Calculated properties

tiemannite (HgSe), +4.5% biaxial strain in the (001) plane
functional: Stillinger-Weber (force field)
remark: without LO-TO splitting
top zone-centre optical mode: 210 1/cm
experimental value: unstrained HgSe (F-43m): highest zone-centre phonon = 133 cm⁻¹ (90 K, Raman scattering)

Ba3TaPb2O9 (P4/mmm)
functional: SevenNet-l3i5 (machine-learned potential)
remark: without LO-TO splitting
top zone-centre optical mode: 690 1/cm

LiPSe2 (C2/m)
functional: WC
remark: without LO-TO splitting
top zone-centre optical mode: 375 1/cm

BaMgS2 (R-3m)
functional: DFT-PBEsol
remark: without LO-TO splitting
top zone-centre optical mode: 261 1/cm

ZnCd (Fd-3m)
functional: DFT-PBEsol
remark: without LO-TO splitting
top zone-centre optical mode: 121 1/cm

CSi2N4 (P21/m)
functional: DFT-PBEsol
remark: without LO-TO splitting
top zone-centre optical mode: 1197 1/cm

rutile SnO2, -2% uniaxial strain along [001]
functional: rigid-ion Morse (force field)
remark: without LO-TO splitting
top zone-centre optical mode: 862 1/cm
experimental value: unstrained SnO2 (rutile, P42/mnm): highest zone-centre phonon = 776 cm⁻¹ (single crystal, B2g, Raman)

ZrW2 (Fd-3m), -3.6% biaxial strain in the (001) plane
functional: DFT-PBE
remark: without LO-TO splitting
top zone-centre optical mode: 276 1/cm